{"compound": "ordered CdHf0.5Zr0.5O3", "space_group": "R3", "method": "MACE-MPA-0 (machine-learned potential)", "shear modulus (VRH average) [GPa]": 35.25, "E_VRH [GPa]": 96.91, "max. Γ phonon freq. (computed cell) [cm⁻¹]": 643.8, "ΔE_mix vs. R32 CdZrO3 and R32 CdHfO3 [meV atom⁻¹]": 0.075, "isotropic Poisson ratio (VRH)": 0.374, "speed of sound (longitudinal, polycrystalline) [km s⁻¹]": 4.960}
{"compound": "β-Sn3N4", "space_group": "P6_3/m", "system": "(10-10)-oriented surface, 7.6 Å thick film", "measured": "Sn3N4 (Fd-3m): ionisation energy 5.9 eV (film)", "method": "HSEsol", "ionization potential [eV]": 6.54}
{"compound": "ordered GeS0.2Se0.4Te0.4", "space_group": "R3m", "method": "SevenNet-0 (machine-learned potential)", "C11 [GPa]": 67.99, "C12 [GPa]": 25.86, "C13 [GPa]": 19.01, "C33 [GPa]": 28.83, "C44 [GPa]": 1.81}
{"compound": "ordered Sn0.25Si0.75", "space_group": "Fmm2", "system": "(1 0 0)-oriented surface, H-terminated 8.1 Å slab", "method": "DFT-PBE", "surface energy γ relative to the bulk crystal and gas-phase H2 [J/m²]": 0.176}
{"compound": "CsScMoWO8", "space_group": "P3m1", "method": "DFT (LDA)", "remark": "doubtful: it includes the strain energy of another functional's geometry", "formation enthalpy [eV/atom]": -2.73}
{"compound": "MgSiN2", "space_group": "R-3m", "system": "(10-10) surface, 4.1 Å film", "measured": "bulk MgSiN2 (wurtzite-type superstructure, orthorhombic, Pna21): band gap 5.6 eV (powder, X-ray absorption and emission spectroscopy)", "method": "HSEsol", "remark": "doubtful: the step to a band edge, which was taken from another method's bands, may not hold here", "computed E_g [eV]": 0.00}
{"compound": "HfSn3Se2S6", "system": "sheet", "method": "DFT-PBEsol", "average nearest-neighbor distance [angstrom]": 2.577, "z_max − z_min of the atomic positions [angstrom]": 3.296, "lattice constant a [angstrom]": 7.340, "length of lattice vector b [angstrom]": 12.74, "average nearest-neighbor distance around Se (CN = 3) [angstrom]": 2.686, "average nearest-neighbor distance around S (CN = 3) [angstrom]": 2.572}
{"compound": "Hf3SnO8", "space_group": "P-43m", "system": "neutral Cu interstitial defect (Cu(i)), 24 atoms per supercell", "method": "DFT-PBE", "max. displacement of host atoms [angstrom]": 0.293}
{"compound": "ordered Ta0.5Nb0.5WS2Se2", "space_group": "P-6m2", "method": "r²SCAN+SOC", "remark": "doubtful: it includes the strain energy of another functional's geometry", "ΔE_mix vs. P-6m2 NbWS2Se2 and P-6m2 TaWS2Se2 [meV atom⁻¹]": 0.005}
{"compound": "ordered Ge0.5Sn0.5O2", "space_group": "Cmmm", "system": "(0 1 0)-oriented surface, 6.6 Å thick film", "method": "HSE06@PBE", "ionization potential [eV]": 9.04}
{"compound": "Hf3NbN4", "space_group": "C2/m", "system": "(100) surface, 5.2 Å film", "method": "DFT-PBE", "average nearest-neighbor distance [angstrom]": 2.105, "separation of the film's two opposite outermost atomic planes [angstrom]": 4.705, "shortest nearest-neighbor distance [angstrom]": 2.020}
{"compound": "TiO", "space_group": "P-62m", "system": "(10-10) surface, 11.6 Å film", "method": "DFT (LDA)", "near-Fermi-level density of states (DOS, window half-width ≈ 0.2 eV) [states/eV per atom]": 0.633}